r²SCAN+rVV10 predicts that orthorhombic palladium sulfide (Pd2S3) in Pmmn, orthorhombic has a net magnetic moment μ of 0.0 μB per atom. r2SCAN meta-GGA predicts that an interstitial helium atom (He_{i}) in rhombohedral Al3O3N in R-3m, rhombohedral has a total magnetic moment of the cell with one extra He atom relative to the pristine cell of 0.00 μ_B. r²SCAN+rVV10 gives Hg2CdTe2S in P3m1 a net magnetic moment μ of 0.0 μB per atom. r2SCAN meta-GGA gives the (0 2 -3) face of triclinic Fe2Co13 intermetallic in P-1, triclinic a work function of 5.1 eV. r²SCAN, harmonic gives cubic Pd2ZrGa intermetallic in Fm-3m, cubic a r2SCAN-calculated lowest optical vibrational frequency at Γ (minus sign for imaginary modes) of 62 cm-1, a max. phonon frequency at q = 0 (r2SCAN, without NAC) of 181 cm-1, a lowest cell-doubling phonon frequency (r2SCAN, negative if imaginary) of 23 cm-1, a max. imag. phonon freq. (r2SCAN, listed as negative, 0 if none) of -31 cm-1 and a highest r2SCAN phonon frequency of 199 cm-1. r2SCAN meta-GGA gives an interstitial hydrogen atom (H_{i}) in monoclinic yttrium zirconium nitride (Y5ZrN6) in C2/m, monoclinic a binding energy of an extra hydrogen atom to the host lattice of -0.68 eV, an excess volume of the cell with one added H atom over the pristine cell of 4.0 Å³ and a total magnetic moment of the cell with one extra H atom relative to the pristine cell of 0.00 μ_B. HSE06 hybrid DFT predicts that AgBi3S5 in C2/m has a calculated band gap of 1.2 eV. Measurements on it find a band gap of 0.6 eV (polycrystal, 295 K, diffuse reflectance absorption edge). r²SCAN+rVV10 gives orthorhombic CuGaTeS in I212121, orthorhombic a net magnetic moment μ of 0.0 μB per atom. r²SCAN+rVV10 gives orthorhombic BaZn5 intermetallic in Cmcm, orthorhombic an E_form of -0.3 eV per atom. r2SCAN meta-GGA gives Nb3Ge2 in P4/mbm an E_form of -0.5 eV per atom. r2SCAN meta-GGA gives Hf2PbC in P63/mmc an E_form of -0.7 eV per atom. HSEsol gives rhombohedral indium tungsten oxide (In6WO12) in R-3, rhombohedral an atomic volume of 12 Å^3/atom. Measurements on In6WO12 (R-3) find a volume of 12.19 Å³/atom (diffraction).